First-principles data

When the hafnium zirconium chloride HfZr₃Cl₈ in R3m is calculated with HSE06+D3, the volume is 21 Å³/atom.

When C15 Laves phase TaV₂ is calculated with PET-OMAD-S (machine-learned potential), the volume is 15 Å³/atom. Experimentally, TaV2 (Fd-3m) has a volume of 15.29 Å³/atom (diffraction).

When L12 Pd₃V is calculated with HSE06 (remark: doubtful), the volume is 15 Å³/atom. Experimentally, Pd3V (I4/mmm) has a volume of 14.34 Å³/atom (diffraction).

When the strontium gold phosphide SrAu₄P₂ in R-3m is calculated with HISS, the volume is 20 Å³/atom.

We ran PET-OMat-S (machine-learned potential) on YInN2 in P3m1 and found that its volume is 17 Å³/atom.

We ran LDA on In2Al2N3As in Cm and found that its volume is 15 Å³/atom.

We ran PBEsol on the aluminum gallium antimonide AlGaSb₂ in R3m (periodic 2/2 multilayer) and found that its volume is 29 Å³/atom.

We ran CAM-B3LYP on the lanthanum iron fluoride LaFeF₆ in Fm-3m and found that its volume is 19 Å³/atom.

We ran vdW-DF3-opt2 on NbPt₂S₃Se₃ in P3m1 and found that its volume is 20 Å³/atom.

When the magnesium zinc hafnium oxide Mg₃Zn₃HfO₈ in C2/m is calculated with r2SCAN, the volume is 11 Å³/atom.

When BaSi2 in P4332 (+1.2% biaxial strain in the (001) plane) is calculated with SOGGA, the volume is 25 Å³/atom. When unstrained BaSi2 (P-3m1) is measured, the volume is 25.20 Å³/atom (diffraction).

When the strontium palladium oxide Sr₂PdO₄ in Cmmm is calculated with PBEsol, the volume is 16 Å³/atom.

We ran r2SCAN on B2 RuAl in Pm-3m (-3.6% uniaxial strain along [001]) and found that its volume is 13 Å³/atom. As measured, unstrained RuAl (Pm-3m) has a volume of 13.39 Å³/atom (diffraction).

When Sc₃AuGa₂ intermetallic in P4/mmm is calculated with PBEsol, the volume is 18 Å³/atom.

We ran HSE06 on PbO2 in C2/m (at 3 GPa) and found that its volume is 14 Å³/atom. Experiment gives PbO2 (P42/mnm) at ambient pressure a volume of 13.88 Å³/atom (diffraction).

We ran OFR2 on C49 titanium disilicide (+1% (100) biaxial strain) and found that its volume is 14 Å³/atom. Measurements on unstrained TiSi2 (Fddd) find a volume of 14.14 Å³/atom (diffraction).

We ran HSEsol on Ca2HfTaSb4 in P2/m and found that its volume is 26 Å³/atom.

When Fr2WOCl5 in I4mm (at 4 GPa) is calculated with r2SCAN, the volume is 26 Å³/atom.

We ran r2SCAN on Cs2AlVTe4 in C2 and found that its volume is 42 Å³/atom.

When BiInSb2Te6 in Cm is calculated with LDA, the volume is 31 Å³/atom.

We ran HSE06 on Cd3HgS3Se in Amm2 and found that its volume is 26 Å³/atom.

When the hafnium zirconium silicide HfZr₇Si₄ in Amm2 is calculated with PBEsol, the volume is 19 Å³/atom.

We ran LDA on Mg₄CuGa intermetallic in I422 (+1.5% (100) biaxial strain) and found that its volume is 18 Å³/atom.

When As₂Ga₂STe₅ in R3m is calculated with rVV10, the volume is 27 Å³/atom.